Simulation summary

| Formula | Space group | System | lab value | Theory | Remark | Highest zone-center phonon [cm⁻¹] |
|---|---|---|---|---|---|---|
| In4Bi | P-3m1 | -0.8% uniaxial strain along [1-100] | - | MACE-MPA-0 (machine-learned potential) | without LO-TO splitting | 89 |
| Y2PtCu | Amm2 | - | - | PET-OMat-S (machine-learned potential) | without LO-TO splitting | 167 |
| Cd2Ge2AsP3 | C2 | -2% uniaxial strain along [100] | - | r2SCAN | without LO-TO splitting | 383 |
| TaMoRu3Rh3 intermetallic | P-6m2, No. 187 | - | - | PET-OMAD-S (machine-learned potential) | without LO-TO splitting | 254 |
| Cs<sub>2</sub>TeCl<sub>4</sub>I<sub>2</sub> | #139 | external pressure of 1.5 GPa | - | PBEsol | without LO-TO splitting | 268 |
| CaScS<sub>2</sub> | #194 | - | - | PET-OMAD-S (machine-learned potential) | without LO-TO splitting | 313 |
| MgSn4Se5 | R-3m | -0.5% biaxial strain in the (0001) plane | - | r2SCAN | without LO-TO splitting | 234 |
| Mg<sub>2</sub>Hg<sub>3</sub>Se<sub>3</sub>Te<sub>2</sub> | #160 | biaxially strained by -3% in the (0001) plane | - | r2SCAN | without LO-TO splitting | 320 |
| MoP | P-6m2 | +2.4% uniaxial strain along [1-100], other dimensions held | unstrained MoP (P-6m2): highest zone-centre phonon 409 cm⁻¹ (single crystal, Raman at room temperature) | LDA | without LO-TO splitting | 411 |
| Al<sub>3</sub>P<sub>2</sub>As | #119 | biaxially strained by +1% in the (110) plane | - | PBEsol | without LO-TO splitting | 434 |
| Ni<sub>2</sub>RhAl | #123 | keeping the Pt<sub>2</sub>RhAl lattice | - | PET-OMat-S (machine-learned potential) | without LO-TO splitting | 195 |
| Co<sub>3</sub>Ni | #221 | external pressure of 6 GPa | - | PBEsol | without LO-TO splitting | 276 |